Task: estimate the RPBE result for monoclinic GaTe in C2/m (remark: it relaxed far from the starting structure).
Answer: theoretical E_g^dir 1.45 eV
In the lab, GaTe (C2/m) shows a band gap of 1.65 eV (room-temperature photoluminescence peak).